According to PBEsol, Sr2AlBiO6 (Fm-3m) (at 6 GPa) has a volume of 12.1 Å³ per atom.

According to PET-MAD-S 1.6 (machine-learned potential), Na₄SSe (P4/mmm) (-1% equibiaxial strain in (001)) has a volume of 24.1 Å³ per atom.

According to PBEsol, PbTiBa₂O₆ (Amm2) has a formation energy of -2.51 eV per atom.

According to PBE+D3(BJ), SnPbAs₂ (R3m) has a volume of 33.7 Å³ per atom.

At the HSE06 level, Ga₃InP₄ (R3m) (-3% equibiaxial strain in (0001)) shows a computed band gap of 1.60 eV.

According to PBEsol, Nb₅Si₃ (pentaniobium trisilicide) (P6₃/mcm) ((11-20) biaxial strain, ε∥ = -3%, ε⊥ = 0) has a mean distance to the nearest neighbour of 2.540 Å, a shortest distance from Nb to its first shell of neighbours of 2.528 Å and a longest distance from Nb to its first shell of neighbours of 3.198 Å.

At the SCAN level, SnGeSi₂O₈ (Pmmm) shows an electron effective mass of 0.31 electron masses.

According to MACE-MPA-0 (machine-learned potential), Al₄O₅ (Cmcm) (P = 5 GPa) has a volume of 10.3 Å³ per atom.

At the GFN1-xTB (tight binding) level, SnSi₅Ge₆ (P-4m2) shows a computed smallest direct gap of 0.308 eV.

According to PBEsol, Zn₃BeS₄ (P3m1) has a density of 3.846 g/cm³, a mean distance to the nearest neighbour of 2.236 Å, a lattice constant a of 3.695 Å, a lattice constant c of 12.17 Å and a mean distance from the Be site to its 4 nearest neighbours of 2.190 Å.

At the HSE06@PBE level, a two-dimensional structure of TeO₂ (tellurium(IV) oxide) shows an electron affinity of 3.14 eV.

At the optB88-vdW level, AuTlAsCl (P3m1) (at 4 GPa) shows a density of states within about 0.2 eV of the Fermi level of 0.685 states/eV per atom.

According to PBE, Ta2GaC MAX phase (P63/mmc) (-0.5% uniaxial strain along [0001]) has a density of states within about 0.2 eV of the Fermi level of 0.398 states/eV per atom, an energy relative to the unstrained cell of 0.288 meV/atom and a uniaxial stress, positive in tension of -0.990 GPa.

At the PBEsol level, a two-dimensional structure of SnTe (stannous telluride) (in-plane uniaxial ε = +1.5%, ⊥ shortest lattice translation, other dimensions kept constant) (remark: doubtful: the k-points may have missed a band edge, or a crossing of bands) shows an electron affinity of 3.51 eV.

At the TPSS level, ZrCoLa₂O₆ (P4/mmm) shows a density of states within about 0.2 eV of the Fermi level of 0.107 states/eV per atom, a spin polarisation near the Fermi level of 48.29 % and a largest spin moment on one atom of 0.943 μB.

At the PBE level, In2B2N3P (P-6m2) (remark: doubtful: it includes the strain energy of another functional's geometry) shows a formation energy of 1.92 eV per atom.

According to PBE+D3(BJ), SnHfSe₄ (P-3m1) (-0.8% equibiaxial strain in (0001)) (remark: doubtful: the gap is so narrow that the bands may be inverted) has an electron effective mass of 0.35 electron masses.

At the vdW-DF-C09 level, CaCl₂ (calcium dichloride) (R-3m) shows a volume of 26.2 Å³ per atom. Measurements on CaCl2 (Pnnm) find a volume of 28.09 Å³/atom (diffraction).

According to PBEsol, YZnFeO4 (R3m) has a volume of 12.2 Å³ per atom.

At the r2SCAN level, Rb₆ClBr₅ (C2/m) (+1% equibiaxial strain in (100)) shows a longest distance from Rb to its first shell of neighbours of 4.196 Å and a strain normal to the (100) plane of -0.635 %.

According to PBEsol, MoN (molybdenum mononitride) (P6₃/mmc) (remark: without LO-TO splitting) has a highest zone-center phonon of 614 cm⁻¹.

At the PBE+D3(BJ) level, Ca3SiGe5 (R3) shows a volume of 22.7 Å³ per atom.

At the PBEsol level, Ta₂LiKO₆ (R3) (+1.5% equibiaxial strain in (0001)) shows an energy relative to the unstrained cell of 2.325 meV/atom and a mean in-plane stress, positive in tension of 2.438 GPa.

According to CHGNet 0.3.0 (machine-learned potential), a two-dimensional structure of BiSbSTe₂ (+0.5% equibiaxial in-plane strain) has an energy relative to the unstrained cell of 0.109 meV/atom and a mean in-plane stress, positive in tension of 0.113 N/m.

At the PBE level, a sheet of TaAsCl (remark: doubtful) shows a work function of 5.09 eV.

According to MACE-MPA-0 (machine-learned potential), Pt2Si (P-62m) (-3% uniaxial strain along [1-100]) has an energy relative to the unstrained cell of -0.279 meV/atom and a uniaxial stress, positive in tension of -0.151 GPa.

At the LDA level, LiNCO (R3m) shows an electron effective mass of 0.69 electron masses.

According to PBEsol, PbLa₂GeO₆ (P4/mmm) has a density of 7.640 g/cm³, a mean distance to the nearest neighbour of 2.155 Å, a lattice constant a of 4.176 Å, a lattice constant c of 8.148 Å and a mean distance from the Pb site to its 6 nearest neighbours of 2.138 Å.

At the PBEsol level, MnW₃ (Pm-3n) (remark: doubtful) shows a density of 17.33 g/cm³, a mean distance to the nearest neighbour of 2.512 Å, a lattice constant a of 4.880 Å and a mean distance from the Mn site to its 12 nearest neighbours of 2.728 Å.

At the GW (G₀W₀@PBE) level, Ga4TeSe3 (P3m1) (-2% biaxial strain in the (0001) plane) shows a computed band gap of 1.16 eV.

According to PBEsol, PtMn3 (Pm-3m) (remark: not the ground state) has an elastic constant C44 of 249.1 GPa, a largest spin moment on one atom of 0.567 μB, a Poisson's ratio (Hill average) of 0.229, a longitudinal speed of sound in a polycrystal of 6.542 km/s, a transverse speed of sound in a polycrystal of 3.878 km/s and an elastic Debye temperature of 565.2 K. Measurements on PtMn3 (Pm-3m) find an ordered moment of 3 μB (for Mn, give or take 0.3, at 77 K, by neutron diffraction, on a powder).

At the MACE-MPA-0 (machine-learned potential) level, SnSiO₃ (Pm-3m) shows a longitudinal speed of sound in a polycrystal of 6.575 km/s, a transverse speed of sound in a polycrystal of 3.183 km/s and an elastic Debye temperature of 487.9 K.